Computed values

| compound | space group | case | method | result | experiment |
|---|---|---|---|---|---|
| CsFeSnS3 | Fmmm | - | r²SCAN+rVV10 | cell volume per atom 27.1 Å3/atom | - |
| orthorhombic ZnFeInO4 | Imma | - | r²SCAN+U+rVV10 | crystallographic density D_x 6.12 g/cm3; formation energy with respect to competing phases 41 meV/atom | - |
| triclinic MnTiF5 | P-1 | - | r2SCAN | E_form -3.29 eV/atom | - |
| trigonal AgBiTe2 | P3m1 | - | r²SCAN+rVV10 | cell volume per atom 31.7 Å3/atom | AgBiTe2 (P-3m1): volume 29.89 Å³/atom (diffraction) |
| orthorhombic CsAlCl4 | Pnma | - | r²SCAN+rVV10 | crystallographic density D_x 2.69 g/cm3; formation energy with respect to competing phases -51 meV/atom; cohesive energy of the solid 3.77 eV/atom | - |
| VIOF6 | P-1 | - | r²SCAN+D4 | cell volume per atom 16.3 Å3/atom | - |
| CuTiSbTe2 | P-3m1 | - | r2SCAN | E_form -0.39 eV/atom | - |
| orthorhombic CaPd2Si | Pnma | - | r2SCAN | E_form -0.85 eV/atom | - |
| monoclinic Al2Si2O5F4 | Cm | - | r2SCAN | ε_∞ (r2SCAN) 2.17 | - |
| KNaPtH4 | Pmmm | - | r²SCANh | calculated E_gap 1.47 eV | - |
| monoclinic KAcSiS4 | P21/m | - | HSEsol | E_form -1.66 eV/atom | - |
| tetragonal K2TlBrF4 | P4/mmm | - | r2SCAN | cell volume per atom 18.5 Å3/atom | - |
| C16 Zr2Ni | - | - | r2SCAN | modulus of elasticity in shear 18 GPa; Young's modulus 51 GPa | Zr2Ni (I4/mcm): Young's modulus 76.82 GPa (polycrystal, film, nanoindentation) |
| monoclinic NbTeSCl2 | Cm | - | r2SCAN | total magnetic moment per atom 0.00 μB/atom | - |
| rhombohedral TlBO3 | R-3c | (10-14) surface plane, against: water | band alignment (HSE06, as a correction to r²SCAN) | energy difference E_C − E(H⁺/H₂) at pH 7 (HSE06, vacuum scale) -1.60 eV; HSE06 driving force for water oxidation at pH 7 2.70 eV; limiting driving force for water splitting at pH 7 (HSE06) -1.60 eV | - |
| trigonal BaCa2F6 | P-3m1 | - | HSE06 | calculated minimum vertical gap between the valence and conduction bands 8.98 eV; crystallographic density D_x 3.90 g/cm3; formation energy with respect to competing phases 50 meV/atom | - |
| hexagonal RbLiBeF4 | P63 | - | evGW0 from r²SCAN | smallest direct gap from eigenvalue self-consistent GW0 12.67 eV | - |
| monoclinic Ba2VSeS4 | C2/m | - | HSE06 | calculated minimum vertical gap between the valence and conduction bands 1.68 eV | - |
| SrFeO4 | I41/amd | - | PBE | total magnetic moment per atom 0.00 μB/atom | - |
| orthorhombic CuNi2O3 | Cmcm | - | r²SCAN+U | maximum local magnetic moment 1.64 μ_B; volume magnetization μ_0M 0.00 T | - |
| Cs2CoMnF6 | Fm-3m | - | r²SCAN+rVV10 | formation energy with respect to competing phases 6 meV/atom | - |
| orthorhombic LiMg2AlF8 | Cmm2 | - | r2SCAN | cell volume per atom 10.3 Å3/atom | - |
| tetragonal LiIrSi | P4/nmm | - | PBE | E_form -0.60 eV/atom | - |
| rhombohedral Ca2PH | R-3m | - | r²SCAN+rVV10 | formation energy with respect to competing phases 162 meV/atom | - |